Relaxed structures from a DFT study of interstitial W in C (Fd-3m)

They can include metastable forms and reference structures, such as a clean host or a free molecule. Learned potentials proposed many of the starting structures, and made any amorphous part.

A periodic cell (C128W, charge -4, net moment 2 μB), relaxed in r2SCAN with forces of up to 0.43 eV/Å left:
129
Lattice="7.1195 -7.1195 0 7.1195 0 7.1195 0 -7.1195 7.1195" pbc="T T T"
C 6.682 -5.813 1.346
C 1.346 -0.463 1.345
C 4.946 -4.015 1.381
C 3.144 -2.227 1.362
C 7.56 -8.489 2.228
C 5.782 -6.709 2.234
C 4.057 -4.941 2.285
C 2.282 -3.11 2.31
C 6.676 -7.628 3.095
C 8.469 -5.858 3.079
C 4.908 -5.811 3.142
C 6.664 -4.036 3.113
C 1.349 -2.252 3.129
C 4.918 -2.246 3.14
C 3.13 -0.475 3.124
C 3.163 -4.012 3.177
C 7.567 -10.259 4.015
C 5.776 -8.492 4.013
C 9.343 -8.5 3.999
C 7.538 -6.761 3.959
C 4.003 -6.697 4.019
C 2.237 -4.912 4.029
C 5.761 -4.936 4.006
C 4.026 -3.142 4.038
C 8.332 -4.302 4.672
C 6.573 -5.914 4.807
C 6.674 -9.382 4.903
C 4.896 -7.587 4.911
C 8.465 -7.644 4.866
C 3.117 -5.801 4.913
C 10.247 -5.829 4.909
C 1.338 -4.029 4.908
C 4.889 -4.023 4.91
C 3.12 -2.251 4.906
C 6.686 -2.263 4.931
C 4.904 -0.471 4.909
C 7.614 -5.273 5.447
C 7.565 -12.034 5.799
C 5.784 -10.26 5.802
C 9.344 -10.26 5.797
C 4.042 -8.454 5.787
C 7.562 -8.499 5.785
C 11.108 -8.469 5.801
C 9.358 -6.771 5.755
C 2.228 -6.678 5.798
C 5.754 -6.721 5.776
C 4.001 -4.915 5.8
C 5.711 -3.116 5.792
C 8.332 -6.019 6.442
C 6.68 -11.149 6.69
C 4.912 -9.359 6.692
C 8.453 -9.374 6.685
C 6.657 -7.612 6.679
C 10.235 -7.599 6.679
C 3.147 -7.548 6.704
C 1.338 -5.803 6.688
C 4.886 -5.811 6.69
C 12.034 -5.829 6.691
C 3.11 -4.026 6.691
W 8.476 -3.964 6.679
C 4.851 -2.22 6.678
C 6.653 -0.438 6.691
C 6.394 -3.89 6.817
C 10.47 -4.161 6.934
C 7.551 -6.712 7.518
C 7.563 -13.812 7.578
C 5.799 -12.039 7.587
C 9.343 -12.038 7.579
C 7.568 -10.261 7.578
C 11.101 -10.253 7.584
C 4.08 -10.236 7.615
C 5.788 -8.482 7.571
C 9.339 -8.48 7.573
C 2.257 -8.406 7.597
C 12.86 -8.436 7.591
C 4.019 -6.681 7.573
C 11.133 -6.723 7.591
C 5.718 -4.925 7.589
C 7.107 -3.079 7.652
C 9.675 -4.855 7.911
C 8.457 -7.582 8.45
C 6.702 -5.785 8.434
C 8.455 -11.153 8.469
C 6.684 -9.368 8.471
C 10.221 -9.37 8.472
C 4.915 -7.577 8.467
C 11.997 -7.585 8.466
C 3.119 -5.81 8.466
C 4.854 -4.04 8.495
C 6.584 -2.178 8.533
C 10.317 -5.899 8.555
C 8.71 -4.121 8.689
C 9.342 -13.84 9.336
C 7.567 -12.052 9.348
C 5.808 -6.686 9.347
C 11.111 -12.034 9.37
C 5.806 -10.264 9.371
C 9.339 -10.265 9.363
C 12.86 -10.241 9.399
C 4.031 -8.466 9.366
C 7.573 -8.479 9.355
C 11.108 -8.479 9.363
C 9.352 -6.717 9.365
C 7.614 -4.917 9.37
C 10.233 -11.162 10.249
C 6.688 -7.583 10.245
C 10.221 -7.579 10.236
C 4.905 -5.806 10.247
C 6.682 -4.021 10.244
C 8.463 -9.38 10.256
C 11.987 -9.382 10.271
C 8.457 -5.814 10.259
C 11.141 -13.824 11.137
C 9.367 -12.097 11.069
C 12.904 -12.029 11.141
C 7.556 -10.314 11.127
C 5.803 -8.483 11.144
C 9.358 -8.443 11.106
C 7.573 -6.678 11.132
C 11.109 -10.256 11.153
C 12.002 -11.147 12.049
C 10.291 -9.28 11.968
C 8.44 -7.541 12.007
C 6.674 -5.8 12.026
C 9.301 -9.767 12.771
C 12.904 -13.813 12.925
C 7.539 -8.392 12.914
C 11.139 -12.059 12.971
C 8.595 -9.049 13.674

A periodic cell (C128W, charge -3, net moment 3 μB), relaxed in r2SCAN with forces of up to 0.77 eV/Å left:
129
Lattice="7.1195 -7.1195 0 7.1195 0 7.1195 0 -7.1195 7.1195" pbc="T T T"
C 6.681 -5.814 1.344
C 1.344 -0.463 1.347
C 4.948 -4.015 1.383
C 3.144 -2.224 1.363
C 7.558 -8.492 2.225
C 5.784 -6.71 2.231
C 4.057 -4.941 2.282
C 2.284 -3.108 2.312
C 6.676 -7.631 3.093
C 8.468 -5.856 3.08
C 4.907 -5.813 3.137
C 6.663 -4.034 3.114
C 1.35 -2.251 3.129
C 4.916 -2.244 3.137
C 3.129 -0.472 3.124
C 3.164 -4.011 3.177
C 7.57 -10.26 4.014
C 5.778 -8.493 4.013
C 9.343 -8.499 3.999
C 7.538 -6.765 3.955
C 4.003 -6.7 4.017
C 2.238 -4.912 4.027
C 5.761 -4.938 4.003
C 4.027 -3.141 4.038
C 8.324 -4.287 4.684
C 6.574 -5.918 4.803
C 6.676 -9.382 4.903
C 4.899 -7.588 4.909
C 8.466 -7.644 4.866
C 3.119 -5.801 4.91
C 10.244 -5.824 4.91
C 1.34 -4.029 4.908
C 4.889 -4.024 4.907
C 3.119 -2.25 4.905
C 6.683 -2.262 4.924
C 4.902 -0.469 4.907
C 7.61 -5.278 5.445
C 7.566 -12.034 5.798
C 5.787 -10.26 5.802
C 9.344 -10.26 5.797
C 7.563 -8.499 5.784
C 11.106 -8.467 5.8
C 4.044 -8.445 5.788
C 9.355 -6.769 5.757
C 2.231 -6.678 5.796
C 5.756 -6.72 5.777
C 4.002 -4.915 5.799
C 5.706 -3.113 5.788
C 8.33 -6.018 6.442
C 6.681 -11.15 6.69
C 4.918 -9.355 6.694
C 8.453 -9.374 6.684
C 6.657 -7.611 6.679
C 10.233 -7.598 6.676
C 3.151 -7.542 6.702
C 1.338 -5.803 6.687
C 4.887 -5.811 6.688
C 12.034 -5.829 6.691
C 3.11 -4.028 6.689
W 8.433 -3.977 6.693
C 4.846 -2.219 6.675
C 6.66 -0.448 6.688
C 6.379 -3.887 6.811
C 10.462 -4.138 6.923
C 7.55 -6.713 7.516
C 7.565 -13.814 7.577
C 5.799 -12.04 7.585
C 9.343 -12.038 7.578
C 7.568 -10.26 7.578
C 11.1 -10.254 7.583
C 4.085 -10.231 7.617
C 5.791 -8.479 7.572
C 9.338 -8.48 7.571
C 2.257 -8.397 7.594
C 12.86 -8.44 7.59
C 4.021 -6.678 7.574
C 11.132 -6.724 7.587
C 5.713 -4.923 7.589
C 7.088 -3.089 7.66
C 9.667 -4.847 7.902
C 8.456 -7.583 8.448
C 6.7 -5.785 8.434
C 8.454 -11.153 8.468
C 6.684 -9.367 8.47
C 10.221 -9.371 8.47
C 4.915 -7.575 8.467
C 11.998 -7.586 8.463
C 10.315 -5.899 8.542
C 3.117 -5.809 8.468
C 4.85 -4.041 8.496
C 6.576 -2.182 8.538
C 8.718 -4.122 8.697
C 9.341 -13.837 9.339
C 7.567 -12.052 9.346
C 5.807 -6.683 9.346
C 11.108 -12.033 9.372
C 5.805 -10.263 9.37
C 9.339 -10.265 9.362
C 12.858 -10.246 9.401
C 4.029 -8.464 9.364
C 7.572 -8.477 9.354
C 11.111 -8.483 9.361
C 9.353 -6.718 9.364
C 7.62 -4.92 9.372
C 6.686 -7.581 10.243
C 10.224 -7.586 10.237
C 4.904 -5.806 10.246
C 6.685 -4.024 10.244
C 10.231 -11.162 10.252
C 8.457 -9.382 10.254
C 11.988 -9.385 10.271
C 8.459 -5.817 10.259
C 11.137 -13.82 11.137
C 9.359 -12.087 11.077
C 12.905 -12.031 11.141
C 7.549 -10.313 11.123
C 5.8 -8.479 11.142
C 9.352 -8.446 11.105
C 7.574 -6.681 11.129
C 11.111 -10.259 11.152
C 12.005 -11.15 12.049
C 10.301 -9.283 11.973
C 8.442 -7.545 12.002
C 6.677 -5.802 12.026
C 12.907 -13.816 12.923
C 9.39 -9.793 12.856
C 7.55 -8.4 12.904
C 11.142 -12.058 12.968
C 8.595 -9.051 13.685

A periodic cell (C128W, charge +1, net moment 1 μB), relaxed in r2SCAN with forces of up to 0.49 eV/Å left:
129
Lattice="7.1195 -7.1195 0 7.1195 0 7.1195 0 -7.1195 7.1195" pbc="T T T"
C 6.68 -5.782 1.348
C 1.341 -0.448 1.341
C 4.907 -4.002 1.359
C 3.13 -2.221 1.357
C 7.561 -8.448 2.236
C 5.767 -6.675 2.217
C 3.994 -4.888 2.245
C 2.228 -3.073 2.287
C 6.666 -7.593 3.08
C 4.846 -5.803 3.093
C 8.478 -5.789 3.107
C 3.114 -3.995 3.148
C 6.65 -3.983 3.078
C 1.342 -2.215 3.134
C 4.896 -2.221 3.126
C 3.147 -0.461 3.095
C 7.556 -6.747 3.938
C 7.568 -10.22 4.033
C 5.779 -8.46 4.016
C 9.355 -8.481 3.979
C 3.98 -6.687 4.024
C 2.223 -4.887 4.036
C 5.699 -4.94 3.953
C 4.001 -3.107 4.024
C 6.512 -6.04 4.727
C 8.478 -7.618 4.82
C 10.436 -5.885 4.76
C 6.682 -9.332 4.915
C 4.864 -7.598 4.915
C 3.105 -5.788 4.918
C 1.337 -3.995 4.92
C 4.85 -4.009 4.93
C 3.114 -2.22 4.907
C 6.641 -2.164 4.893
C 4.923 -0.451 4.896
C 9.075 -4.36 5.147
W 7.247 -4.451 5.355
C 9.467 -6.755 5.535
C 7.57 -12.009 5.806
C 5.8 -10.226 5.806
C 9.342 -10.223 5.803
C 4.005 -8.468 5.804
C 7.586 -8.437 5.789
C 11.107 -8.426 5.794
C 2.223 -6.678 5.807
C 5.745 -6.721 5.792
C 8.772 -5.582 5.839
C 3.985 -4.896 5.813
C 5.69 -3.029 5.863
C 10.215 -7.524 6.649
C 6.686 -11.117 6.694
C 4.918 -9.337 6.698
C 8.456 -9.326 6.687
C 3.119 -7.57 6.689
C 6.7 -7.534 6.684
C 1.339 -5.782 6.693
C 4.89 -5.776 6.691
C 12.044 -5.788 6.695
C 3.104 -3.993 6.698
C 4.834 -2.163 6.711
C 8.456 -2.244 6.692
C 6.68 -0.443 6.695
C 10.314 -3.995 6.78
C 6.506 -3.82 6.948
C 8.318 -5.538 7.075
C 7.569 -13.793 7.579
C 5.799 -12.009 7.585
C 9.344 -12.01 7.581
C 4.05 -10.225 7.614
C 7.571 -10.222 7.579
C 11.093 -10.211 7.595
C 2.231 -8.461 7.576
C 5.807 -8.437 7.574
C 9.326 -8.416 7.565
C 12.882 -8.423 7.59
C 4.009 -6.675 7.575
C 7.534 -6.63 7.649
C 11.096 -6.641 7.564
C 5.736 -4.874 7.646
C 7.547 -3.046 7.668
C 9.344 -4.777 7.755
C 8.46 -11.115 8.467
C 6.685 -9.334 8.467
C 10.214 -9.319 8.472
C 4.913 -7.557 8.462
C 8.449 -7.546 8.488
C 11.986 -7.545 8.46
C 3.124 -5.781 8.46
C 6.649 -5.766 8.523
C 10.225 -5.763 8.507
C 4.863 -3.989 8.499
C 6.661 -2.175 8.507
C 8.456 -3.921 8.579
C 9.358 -13.803 9.337
C 11.14 -12.008 9.347
C 5.768 -10.227 9.339
C 4.017 -8.456 9.339
C 7.575 -12.005 9.351
C 9.343 -10.231 9.363
C 12.895 -10.219 9.38
C 7.569 -8.447 9.364
C 11.11 -8.444 9.364
C 5.797 -6.665 9.361
C 9.337 -6.668 9.382
C 7.558 -4.867 9.408
C 10.283 -11.119 10.213
C 4.94 -5.787 10.223
C 8.456 -9.357 10.27
C 12.012 -9.338 10.256
C 6.684 -7.557 10.253
C 10.219 -7.573 10.263
C 8.453 -5.775 10.273
C 6.674 -3.987 10.276
C 9.539 -12.084 11.046
C 11.237 -13.846 11.06
C 12.919 -12.011 11.145
C 11.143 -10.236 11.14
C 7.451 -10.144 11.063
C 5.774 -8.436 11.136
C 9.341 -8.473 11.161
C 7.57 -6.674 11.151
C 12.04 -11.123 12.037
C 10.259 -9.356 12.043
C 8.459 -7.569 12.039
C 6.687 -5.782 12.037
C 12.922 -13.798 12.921
C 11.194 -12.046 12.921
C 7.567 -8.456 12.919
C 9.475 -10.255 12.982

A periodic cell (C128W), relaxed in r2SCAN with forces of up to 0.81 eV/Å left:
129
Lattice="7.1195 -7.1195 0 7.1195 0 7.1195 0 -7.1195 7.1195" pbc="T T T"
C 6.698 -5.768 1.327
C 4.914 -4.002 1.308
C 3.132 -2.217 1.307
C 1.365 -0.431 1.323
C 4.016 -4.875 2.217
C 2.236 -3.104 2.198
C 7.618 -8.442 2.253
C 5.805 -6.632 2.264
C 4.931 -2.234 3.039
C 6.707 -7.55 3.13
C 4.916 -5.773 3.108
C 8.481 -5.784 3.106
C 3.133 -4.016 3.063
C 6.704 -4.006 3.08
C 1.358 -2.209 3.101
C 3.136 -0.438 3.077
C 4.019 -3.165 3.889
C 7.583 -10.219 3.996
C 9.359 -8.46 3.953
C 5.805 -8.442 4.007
C 4.02 -6.662 4
C 7.6 -6.675 4.008
C 2.239 -4.879 3.99
C 5.807 -4.925 3.956
C 3.135 -2.284 4.701
C 4.978 -0.437 4.699
C 4.927 -4.049 4.798
C 6.748 -2.232 4.794
C 6.697 -9.334 4.89
C 4.913 -7.554 4.888
C 8.495 -7.569 4.9
C 3.13 -5.773 4.882
C 6.703 -5.79 4.879
C 10.266 -5.798 4.898
C 1.355 -3.987 4.884
C 8.487 -4.005 4.878
C 4.17 -1.475 5.262
C 5.966 -3.271 5.504
C 7.58 -12.004 5.77
C 5.803 -10.227 5.774
C 9.384 -10.208 5.758
C 4.021 -8.445 5.773
C 7.587 -8.443 5.778
C 2.239 -6.663 5.771
C 5.803 -6.667 5.771
C 9.337 -6.641 5.813
C 4.024 -4.888 5.767
C 7.601 -4.905 5.773
C 10.948 -8.247 6.461
C 6.722 -4.025 6.614
C 6.695 -11.117 6.659
C 4.914 -9.336 6.658
C 8.481 -9.312 6.669
C 3.132 -7.555 6.657
C 6.691 -7.552 6.662
C 1.352 -5.774 6.663
C 4.908 -5.777 6.655
C 8.456 -5.758 6.666
C 12.01 -5.784 6.669
C 3.086 -4.033 6.679
C 10.249 -3.994 6.662
C 8.474 -2.211 6.654
C 6.731 -0.386 6.675
W 5.049 -2.34 6.822
C 10.07 -7.371 6.903
C 7.611 -13.754 7.544
C 5.802 -12.012 7.545
C 9.332 -12.033 7.545
C 4.022 -10.227 7.543
C 7.588 -10.226 7.545
C 2.243 -8.443 7.545
C 5.803 -8.446 7.543
C 4.019 -6.667 7.546
C 5.78 -4.887 7.544
C 7.582 -3.085 7.542
C 7.561 -6.653 7.562
C 9.348 -4.865 7.562
C 9.266 -8.409 7.656
C 11.102 -6.57 7.658
C 10.906 -10.418 7.765
C 13.117 -8.203 7.77
C 8.465 -11.12 8.447
C 6.699 -9.336 8.428
C 4.914 -7.555 8.427
C 3.128 -5.788 8.443
C 6.679 -5.761 8.437
C 8.458 -3.981 8.437
C 10.177 -9.348 8.523
C 8.417 -7.543 8.496
C 12.04 -7.481 8.524
C 10.239 -5.718 8.496
C 4.859 -4.05 8.509
C 6.744 -2.167 8.507
C 9.366 -13.79 9.325
C 7.586 -12.01 9.328
C 5.813 -10.237 9.297
C 4.026 -8.45 9.304
C 7.571 -8.44 9.336
C 5.8 -6.66 9.318
C 7.569 -4.873 9.332
C 11.138 -12.043 9.372
C 9.328 -10.228 9.381
C 12.907 -10.214 9.357
C 11.133 -8.44 9.363
C 9.342 -6.647 9.362
C 10.247 -11.129 10.248
C 8.472 -9.339 10.227
C 12.027 -9.33 10.243
C 6.714 -7.555 10.183
C 10.244 -7.546 10.24
C 4.905 -5.779 10.22
C 8.461 -5.763 10.236
C 6.687 -3.99 10.229
C 5.861 -8.442 11.007
C 11.156 -13.782 11.071
C 9.37 -12.024 11.126
C 12.914 -12.006 11.115
C 7.621 -10.228 11.073
C 11.138 -10.229 11.126
C 9.357 -8.445 11.119
C 7.575 -6.663 11.109
C 12.031 -11.119 12.009
C 10.251 -9.335 12.007
C 8.47 -7.552 12.001
C 6.684 -5.777 12.003
C 12.903 -13.808 12.875
C 11.139 -12.011 12.897
C 9.363 -10.227 12.89
C 7.584 -8.449 12.885

A periodic cell (C128W, charge -1, net moment 1 μB), relaxed in r2SCAN with forces of up to 0.51 eV/Å left:
129
Lattice="7.1195 -7.1195 0 7.1195 0 7.1195 0 -7.1195 7.1195" pbc="T T T"
C 6.707 -5.765 1.339
C 4.95 -3.973 1.336
C 1.349 -0.423 1.339
C 3.114 -2.215 1.356
C 7.583 -8.43 2.231
C 5.841 -6.658 2.234
C 4.148 -4.824 2.185
C 2.225 -3.116 2.251
C 6.71 -7.549 3.131
C 5.006 -5.772 3.138
C 8.472 -5.766 3.131
C 3.223 -4.02 3.085
C 6.702 -3.988 3.129
C 1.347 -2.197 3.139
C 4.883 -2.228 3.135
C 3.118 -0.428 3.133
C 2.727 -5.287 3.687
C 7.535 -10.125 4.038
C 5.815 -8.435 4.03
C 9.354 -8.432 4.025
C 7.588 -6.655 4.026
C 5.834 -4.874 4.027
C 4.007 -3.116 4.02
C 4.202 -6.739 4.109
C 6.664 -9.294 4.915
C 8.469 -7.541 4.922
C 3.266 -5.846 4.905
C 6.706 -5.767 4.923
C 10.238 -5.766 4.921
C 4.912 -3.99 4.906
C 8.469 -3.991 4.916
C 3.115 -2.209 4.914
C 6.681 -2.218 4.902
C 4.898 -0.424 4.909
C 4.993 -7.58 4.956
C 8.34 -10.949 5.055
C 5.772 -10.195 5.814
C 9.331 -10.186 5.818
C 4.026 -8.446 5.808
C 7.565 -8.418 5.813
C 11.119 -8.427 5.808
C 2.242 -6.665 5.76
C 5.81 -6.661 5.816
C 9.348 -6.65 5.818
C 4.016 -4.88 5.785
C 7.58 -4.875 5.812
C 5.788 -3.093 5.79
C 7.491 -11.897 5.902
C 4.885 -9.322 6.698
C 8.458 -9.288 6.727
C 3.118 -7.549 6.682
C 6.661 -7.537 6.684
C 10.231 -7.527 6.721
C 4.883 -5.758 6.673
C 8.457 -5.776 6.716
C 12.021 -5.765 6.7
C 1.333 -5.747 6.668
C 3.108 -3.977 6.671
C 6.67 -3.977 6.675
C 10.234 -3.998 6.71
C 4.898 -2.195 6.682
C 8.459 -2.2 6.673
C 6.7 -0.414 6.658
C 6.654 -11.065 6.752
C 5.728 -4.864 7.538
C 7.57 -3.061 7.541
C 7.586 -13.771 7.558
C 5.799 -11.983 7.587
C 9.347 -11.993 7.562
C 4.011 -10.22 7.587
C 7.553 -10.209 7.593
C 11.103 -10.194 7.567
C 2.231 -8.439 7.573
C 5.769 -8.443 7.578
C 9.317 -8.387 7.634
C 12.922 -8.414 7.555
C 3.999 -6.657 7.571
C 7.499 -6.656 7.552
C 11.149 -6.643 7.594
C 9.348 -4.892 7.62
C 6.637 -9.384 8.449
C 6.599 -5.732 8.404
C 4.86 -3.961 8.447
C 8.431 -3.948 8.428
C 6.675 -2.174 8.445
C 8.466 -11.107 8.461
C 10.229 -9.295 8.485
C 8.26 -7.581 8.465
C 4.883 -7.548 8.469
C 12.05 -7.537 8.463
C 3.116 -5.763 8.46
C 10.361 -5.724 8.503
C 7.345 -4.677 9.125
C 12.841 -10.142 9.328
C 7.46 -8.563 9.292
C 9.353 -13.775 9.354
C 7.587 -11.997 9.355
C 11.118 -11.991 9.353
C 5.787 -10.231 9.354
C 9.354 -10.226 9.351
C 3.999 -8.444 9.363
C 11.168 -8.423 9.366
C 5.771 -6.66 9.363
C 8.526 -6.78 9.622
C 9.832 -6.37 9.739
C 10.242 -11.107 10.248
C 8.474 -9.359 10.223
C 12.015 -9.301 10.244
C 6.621 -7.689 10.208
C 6.572 -3.856 10.162
C 10.45 -7.564 10.341
C 4.881 -5.767 10.262
C 7.825 -7.145 10.827
W 7.95 -5.259 10.807
C 11.119 -13.779 11.144
C 9.354 -11.997 11.143
C 7.585 -10.223 11.135
C 11.129 -10.212 11.141
C 5.758 -8.47 11.139
C 9.442 -8.496 11.147
C 12.815 -11.958 11.167
C 11.984 -11.072 12.034
C 10.274 -9.358 12.034
C 8.529 -7.664 11.999
C 13.67 -12.716 12.168
C 12.914 -13.759 12.91
C 11.119 -11.993 12.933
C 9.359 -10.226 12.927
C 7.588 -8.45 12.896

A periodic cell (C128W, charge +2), relaxed in r2SCAN with forces of up to 0.52 eV/Å left:
129
Lattice="7.1195 -7.1195 0 7.1195 0 7.1195 0 -7.1195 7.1195" pbc="T T T"
C 6.7 -5.757 1.329
C 4.912 -3.993 1.313
C 3.133 -2.214 1.309
C 1.37 -0.423 1.32
C 7.613 -8.42 2.239
C 4.016 -4.869 2.219
C 2.237 -3.101 2.197
C 5.812 -6.618 2.269
C 6.705 -7.545 3.126
C 4.912 -5.768 3.11
C 8.482 -5.783 3.105
C 3.126 -4.014 3.067
C 6.703 -4.004 3.083
C 1.355 -2.213 3.097
C 4.924 -2.232 3.055
C 3.139 -0.444 3.091
C 4.018 -3.169 3.903
C 7.573 -10.217 3.986
C 9.363 -8.458 3.97
C 5.803 -8.439 4
C 4.019 -6.661 3.997
C 7.603 -6.677 4.004
C 2.233 -4.881 3.985
C 5.813 -4.927 3.957
C 3.122 -2.308 4.744
C 4.923 -4.058 4.799
C 6.753 -2.23 4.799
C 4.986 -0.442 4.773
C 6.69 -9.332 4.883
C 4.91 -7.554 4.883
C 8.494 -7.572 4.899
C 3.125 -5.775 4.876
C 6.708 -5.798 4.874
C 10.266 -5.793 4.899
C 1.337 -3.993 4.871
C 8.496 -4.008 4.873
C 4.209 -1.582 5.368
C 5.99 -3.301 5.494
C 9.347 -10.228 5.75
C 7.572 -12 5.766
C 5.798 -10.222 5.77
C 4.021 -8.443 5.769
C 7.579 -8.444 5.774
C 2.238 -6.662 5.768
C 5.803 -6.671 5.765
C 9.349 -6.651 5.801
C 4.018 -4.896 5.762
C 7.624 -4.926 5.756
C 10.988 -8.28 6.547
C 4.904 -5.785 6.647
C 6.757 -4.059 6.596
C 8.485 -2.206 6.648
C 6.689 -11.111 6.657
C 4.911 -9.333 6.657
C 8.462 -9.321 6.664
C 3.132 -7.553 6.654
C 6.687 -7.554 6.661
C 1.349 -5.77 6.655
C 8.47 -5.77 6.664
C 12.018 -5.761 6.672
C 3.05 -4.048 6.654
C 10.251 -3.989 6.661
C 6.75 -0.355 6.662
C 10.1 -7.375 6.888
W 5.187 -2.469 6.936
C 7.619 -13.739 7.548
C 5.803 -11.998 7.55
C 9.318 -12.037 7.546
C 4.022 -10.222 7.544
C 7.576 -10.226 7.548
C 2.247 -8.439 7.545
C 5.799 -8.445 7.544
C 4.016 -6.668 7.545
C 5.789 -4.904 7.525
C 7.602 -3.089 7.526
C 7.563 -6.656 7.555
C 9.352 -4.865 7.556
C 10.82 -10.366 7.696
C 9.258 -8.434 7.653
C 13.093 -8.123 7.732
C 11.123 -6.551 7.663
C 8.455 -11.12 8.447
C 6.691 -9.334 8.432
C 4.911 -7.554 8.429
C 3.121 -5.787 8.436
C 6.683 -5.766 8.437
C 8.463 -3.984 8.436
C 10.148 -9.342 8.525
C 8.417 -7.536 8.487
C 12.037 -7.453 8.529
C 10.235 -5.713 8.493
C 4.874 -4.031 8.47
C 6.742 -2.166 8.482
C 9.368 -13.789 9.332
C 7.584 -12.007 9.332
C 5.809 -10.233 9.307
C 4.025 -8.449 9.313
C 7.565 -8.443 9.338
C 5.795 -6.662 9.318
C 7.568 -4.873 9.325
C 11.112 -12.026 9.35
C 9.313 -10.232 9.384
C 12.904 -10.203 9.351
C 11.13 -8.435 9.355
C 9.342 -6.645 9.355
C 10.242 -11.122 10.241
C 8.466 -9.335 10.229
C 12.022 -9.323 10.236
C 6.704 -7.549 10.194
C 10.241 -7.543 10.235
C 4.912 -5.777 10.218
C 8.458 -5.763 10.229
C 6.686 -3.99 10.219
C 5.852 -8.454 11.036
C 11.146 -13.795 11.099
C 9.373 -12.024 11.12
C 12.91 -11.998 11.107
C 7.623 -10.234 11.075
C 11.135 -10.225 11.119
C 9.357 -8.442 11.116
C 7.572 -6.659 11.107
C 12.029 -11.112 12.003
C 10.252 -9.331 12.002
C 8.472 -7.547 11.997
C 6.684 -5.766 11.995
C 12.915 -13.779 12.884
C 11.139 -12.001 12.895
C 9.368 -10.225 12.884
C 7.592 -8.443 12.883

A periodic cell (C128W, charge -2, net moment 2 μB), relaxed in r2SCAN with forces of up to 0.44 eV/Å left:
129
Lattice="7.1195 -7.1195 0 7.1195 0 7.1195 0 -7.1195 7.1195" pbc="T T T"
C 6.706 -5.765 1.339
C 4.953 -3.974 1.331
C 3.119 -2.208 1.349
C 1.35 -0.423 1.338
C 7.585 -8.432 2.231
C 5.84 -6.657 2.235
C 4.148 -4.819 2.181
C 2.233 -3.112 2.243
C 6.711 -7.55 3.13
C 5.003 -5.769 3.135
C 8.473 -5.766 3.129
C 3.233 -4.013 3.075
C 6.702 -3.987 3.127
C 1.35 -2.205 3.138
C 4.884 -2.225 3.135
C 3.119 -0.429 3.132
C 2.713 -5.254 3.673
C 7.546 -10.138 4.038
C 5.815 -8.435 4.03
C 9.354 -8.435 4.023
C 7.589 -6.656 4.025
C 5.833 -4.873 4.025
C 4.011 -3.113 4.015
C 4.196 -6.73 4.108
C 6.668 -9.299 4.911
C 8.469 -7.543 4.921
C 3.259 -5.831 4.896
C 6.707 -5.765 4.922
C 10.236 -5.768 4.921
C 4.913 -3.987 4.904
C 8.47 -3.99 4.915
C 3.115 -2.212 4.914
C 6.681 -2.215 4.902
C 4.894 -0.424 4.914
C 4.991 -7.575 4.952
C 8.341 -10.955 5.061
C 5.776 -10.202 5.808
C 9.327 -10.193 5.816
C 4.029 -8.444 5.805
C 7.565 -8.421 5.812
C 11.115 -8.428 5.808
C 2.241 -6.661 5.755
C 5.811 -6.66 5.814
C 9.346 -6.652 5.819
C 4.017 -4.878 5.783
C 7.581 -4.873 5.812
C 5.789 -3.093 5.79
C 7.498 -11.911 5.904
C 6.657 -11.074 6.748
C 4.889 -9.323 6.692
C 8.459 -9.291 6.726
C 3.122 -7.543 6.678
C 6.664 -7.536 6.683
C 10.226 -7.528 6.726
C 4.887 -5.754 6.673
C 8.457 -5.775 6.716
C 12.006 -5.77 6.712
C 1.335 -5.746 6.668
C 3.111 -3.976 6.672
C 6.673 -3.973 6.676
C 10.233 -3.997 6.707
C 4.898 -2.194 6.683
C 8.458 -2.194 6.67
C 6.692 -0.412 6.661
C 5.736 -4.862 7.542
C 7.575 -3.054 7.537
C 7.586 -13.77 7.559
C 5.797 -11.985 7.585
C 9.35 -11.995 7.562
C 4.013 -10.217 7.582
C 7.553 -10.212 7.59
C 11.105 -10.194 7.569
C 2.234 -8.434 7.568
C 5.77 -8.443 7.574
C 9.314 -8.39 7.637
C 12.921 -8.413 7.558
C 4.003 -6.654 7.569
C 7.502 -6.654 7.556
C 11.135 -6.641 7.605
C 9.346 -4.886 7.619
C 6.638 -9.387 8.444
C 6.611 -5.722 8.412
C 4.864 -3.96 8.448
C 8.434 -3.942 8.425
C 6.677 -2.173 8.444
C 8.468 -11.108 8.46
C 10.23 -9.295 8.487
C 8.26 -7.583 8.47
C 4.888 -7.544 8.466
C 12.046 -7.536 8.466
C 3.119 -5.761 8.459
C 10.349 -5.721 8.508
C 7.374 -4.668 9.137
C 12.849 -10.145 9.333
C 7.458 -8.567 9.29
C 9.355 -13.775 9.353
C 7.587 -11.997 9.354
C 11.119 -11.993 9.351
C 5.787 -10.23 9.351
C 9.355 -10.227 9.352
C 4.002 -8.44 9.359
C 11.166 -8.421 9.371
C 5.778 -6.658 9.365
C 8.519 -6.788 9.631
C 9.817 -6.354 9.748
C 10.243 -11.108 10.247
C 8.474 -9.36 10.223
C 12.018 -9.303 10.243
C 6.618 -7.694 10.208
C 6.578 -3.867 10.156
C 10.447 -7.556 10.341
C 4.883 -5.765 10.259
C 7.82 -7.17 10.835
W 7.923 -5.294 10.839
C 11.119 -13.779 11.142
C 9.355 -11.998 11.142
C 7.585 -10.222 11.135
C 11.131 -10.214 11.14
C 5.756 -8.468 11.14
C 9.444 -8.495 11.149
C 12.814 -11.97 11.157
C 11.986 -11.08 12.029
C 10.278 -9.359 12.031
C 8.53 -7.667 12.001
C 13.639 -12.736 12.196
C 12.893 -13.755 12.928
C 11.117 -11.994 12.933
C 9.36 -10.223 12.924
C 7.586 -8.446 12.897
